Simulation summary

At the DFT-PBE level, CaMg₃(CO₃)₄ (R32) shows a magnetization M of 0.00 μ_B/atom.
According to r²SCANh, monoclinic Cu₂SiS₃ has a magnetization M of 0.00 μ_B/atom.
According to rev-vdW-DF2, indium thioiodide (InSI) (P3m1) has an average volume per atom of 32.2 Å^3/atom.
At the DFT-PBE level, La4Mn3O12 (I4/m) shows a highest magnetic moment on any atom of 2.24 μ_B.
According to DFT-r2SCAN, BaBe₂N₂ (barium beryllium nitride) (I4/mcm) has a density of 4.53 g/cm³, an E_hull (compound itself excluded from the hull) of -109 meV atom⁻¹ and an E_coh of 4.99 eV atom⁻¹.
According to DFT-r2SCAN, MnHfF6 (R-3) has a bulk modulus K of 9 GPa.
At the DFT-r2SCAN level, GdRu5Si3B (P4/nmm) shows an average volume per atom of 14.2 Å^3/atom.
At the r²SCAN+U level, RuVO₅ (ruthenium vanadium oxide) (Cmc2₁) shows an E_f of -1.70 eV atom⁻¹.
At the DFT-r2SCAN level, K₂Zn₂W₃O₁₂ (potassium zinc tungsten oxide) (R3) shows an average volume per atom of 16.0 Å^3/atom.
At the DFT-HSE06 level, Th₃Pt₃Sb₄ (thorium platinum antimonide) (I4̄3d) shows a calculated minimum direct band gap of 1.44 eV.
At the r²SCAN+rVV10 level, potassium hexachloroplumbate(IV) (K₂PbCl₆) (P2₁/c) shows an average volume per atom of 28.1 Å^3/atom.
According to optB86b-vdW, AgBiP₂Se₆ (R3) has an average volume per atom of 25.5 Å^3/atom. As measured, AgBiP2Se6 (R-3) has a volume of 25.30 Å³/atom (293 K, diffraction).
At the r²SCAN+U level, dirubidium chromium tetrachloride (Rb₂CrCl₄) (Cmce) (remark: the magnetic order is undecided) shows a highest magnetic moment on any atom of 3.47 μ_B, a saturation magnetization of 0.22 T and an E(lowest non-FM order) − E(FM) of 0.0 meV per magnetic atom. Experiment gives Rb2CrCl4 (K2NiF4 type, I4/mmm) an ordered moment of 3.8 μB (for Cr, 4.3 K, neutron scattering). Experiment gives Rb2CrCl4 (phase not stated) a saturation magnetisation of 0.227 T.
At the constrained RPA (on r²SCAN's bands without spin) level, sodium trifluorocuprate (NaCuF₃) (Pnma) (bands: r2scan) shows a constrained-RPA on-site interaction U for the frontier d manifold of 6.3 eV, a cRPA Hund's coupling J for the frontier d bands of 0.64 eV, a U/W (cRPA, frontier d bands) of 3.85 and a ratio (cost of electron transfer between two ions)/(orbital broadening by hopping) of 3.85.
At the DFT-r2SCAN level, alpha-europium(II) metaborate shows a density of 4.62 g/cm³, an E_hull (compound itself excluded from the hull) of 11 meV atom⁻¹ and an E_coh of 6.57 eV atom⁻¹. Measurements on it find a density of 4.61 g/cm³.
According to HSEsol, CsPd₂AuSe₄ (cesium palladium gold selenide) (C2/m) has an average volume per atom of 29.6 Å^3/atom.
At the DFT-r2SCAN level, KRhP (potassium rhodium phosphide) (P4/nmm) shows a magnetization M of 0.00 μ_B/atom.
At the DFT-HSE06 level, K3Li2Be6F17 (R3) shows a calculated minimum direct band gap of 9.63 eV.
At the DFT-PBE level, MnNb₃S₆ (manganese niobium sulfide) (P6₃22) shows a magnetization M of 0.42 μ_B/atom.
According to DFT-r2SCAN, CdS2O7 (P-1) has an average volume per atom of 16.1 Å^3/atom.
According to DFT-r2SCAN, CaLuAlO₄ (calcium lutetium aluminum oxide) (I4mm) has an E_f of -3.46 eV atom⁻¹.
According to r²SCAN+rVV10, ordered CsI₀.₇₅Cl₀.₂₅ (P4/mmm) has an average volume per atom of 43.6 Å^3/atom.
According to r²SCAN+rVV10, Rb₂CuRhBr₆ (rubidium copper rhodium bromide) (C2/m) has a magnetization M of 0.00 μ_B/atom.
According to r²SCAN+U, CrSnSbO6 (P42nm) has a spin polarisation of the current along its most favourable direction of 0.0 %, a largest altermagnetic splitting between spin-up and spin-down bands of 0.00 eV, an avg. altermagnetic splitting ΔE_avg of 0.000 eV and an energy of the lowest non-altermagnetic order relative to the lowest altermagnetic order of -1.3 meV per magnetic atom.
At the DFT-HSE06 level, LiAuO₂ (lithium gold oxide) (Pmna) shows a magnetization M of 0.00 μ_B/atom.
According to r²SCAN+U, fully quasi-harmonic, AlCr(BO₃)₂ (R3̄) has an average linear thermal expansion coefficient at 300 K from r2SCAN+U in the full quasi-harmonic approximation of 5.1 ppm/°C.
At the DFT-r2SCAN level, the Mg-Ir compound Mg₃Ir (P6₃/mmc) shows an average volume per atom of 18.4 Å^3/atom. Measurements on it find a volume of 18.43 Å³/atom (diffraction).
According to r²SCAN+U+rVV10, V₂O₃F (Imma) has an E(lowest non-FM order) − E(FM) of 20 meV per magnetic atom.
According to DFT-PBE, ZrTi2Al (Cmcm) has an E_f of -0.26 eV atom⁻¹.
At the DFT-r2SCAN level, La₄ZrSb₅ (lanthanum zirconium antimonide) (I4/m) shows an elastic shear modulus of 35 GPa and a tensile modulus of 88 GPa.
According to DFT-r2SCAN, Na₂AgCuF₆ (sodium silver copper fluoride) (P2₁/c) has a highest magnetic moment on any atom of 1.08 μ_B, a saturation magnetization of 0.00 T and an E(lowest non-FM order) − E(FM) of -15 meV per magnetic atom.
According to DFT-r2SCAN, SrPtSb (strontium platinum antimonide) (P6₃/mmc) has a density of 8.23 g/cm³, an E_hull (compound itself excluded from the hull) of 10 meV atom⁻¹, an E_coh of 4.41 eV atom⁻¹ and a DOS at EF of 0.78 per eV per atom.